We ran PBE on zinc blende Si0.5Ge0.5 (No. 216) ((001) biaxial strain, ε = +0.5%) and found that its cell volume per atom is 22.1 Å³ per atom.

When ordered Si0.5Sn0.5 (No. 44) ((001) biaxial strain, ε = -1.2%) is calculated with MACE-MPA-0+D3(BJ) (machine-learned potential), the cell volume per atom is 26.3 Å³ per atom.

We ran PET-OMat-S (machine-learned potential) on CSiV2 (No. 166) and found that its cell volume per atom is 11.6 Å³ per atom.

When B3In3Sc (No. 160) ((0001) biaxial strain, ε = +3%) is calculated with PBEsol, the cell volume per atom is 21.0 Å³ per atom.

When CNaSbTi2 (No. 123) is calculated with MACE-MPA-0 (machine-learned potential), the cell volume per atom is 17.0 Å³ per atom.

We ran PBEsol on B2 ZnAu (Pm-3m) and found that its cell volume per atom is 15.4 Å³ per atom. When it is measured, the volume is 16.23 Å³/atom (diffraction).

We ran PBEsol on TiF (P42/mmc) (at 10 GPa) and found that its cell volume per atom is 12.5 Å³ per atom.

We ran Tersoff (force field) on ordered Ge0.25Si0.75 (No. 6) ((001) biaxial strain, ε = -4.5%) and found that its cell volume per atom is 19.3 Å³ per atom.